Calculated properties

HSE06 run on Eu2H3Cl (space group P-3m1), +1.6% biaxial strain in the (0001) plane finished: largest local magnetic moment (spin contribution) = 6.716 Bohr magnetons, average in-plane stress (tensile positive) = 1.620 GPa
SevenNet-l3i5+D3(BJ) (machine-learned potential) run on SnAu2F8 (space group P-1) (remark: without LO-TO splitting) finished: ω_max(Γ) = 593 1/cm
SevenNet-0+D3(BJ) (machine-learned potential) run on AgH4C2N3Se2 (space group P21/c) finished: lowest optical phonon frequency at Γ (imaginary shown as negative) = 21.12 1/cm
r2SCAN run on ReSTe (space group F-43m), +3% isotropic strain within the (111) plane finished: calculated electronic band gap = 0.0 eV
MACE-MPA-0 (machine-learned potential) run on Hf2Ta5 (space group I4/mmm) (remark: without LO-TO splitting) finished: ω_max(Γ) = 143 1/cm
r2SCAN run on InAlBAs3 (space group Pm), ordered, space group Pm, 67% unlike pairs (remark: doubtful: the gap is so narrow that the bands may be crossed or inverted) finished: calculated electronic band gap = 0.1 eV
PBEsol+SOC run on C14H20CuF12N2O2 (space group P2/c), at 1.5 GPa finished: largest local magnetic moment (spin contribution) = 0.527 Bohr magnetons, maximum absolute local orbital moment = 0.020 Bohr magnetons
HSEsol run on Co2NiAl (space group P4/mmm) finished: electronic DOS in a window of about ±0.2 eV centered on the Fermi energy = 0.255 states/eV per atom, spin polarisation in the vicinity of the Fermi level = 0.82 %, largest local magnetic moment (spin contribution) = 1.920 Bohr magnetons
HSE06 run on MgHg3Te4 (space group R3m) finished: calculated direct band gap = 0.414 eV
BLYP+D3(BJ) run on SeO2Cl2 (space group Fdd2), at 2 GPa (remark: doubtful: it relaxed to a cell whose proportions differ from the given one's by over 8%) finished: harmonic average of the effective mass of holes over crystal directions = 3.661 mₑ
PBEsol run on fcc iridium finished: V/N = 14 Å³ per atom; vs observed: volume = 14.15 Å³/atom (diffraction)
rVV10 run on C18H10S4 (space group P-1), at 2 GPa finished: V/N = 11 Å³ per atom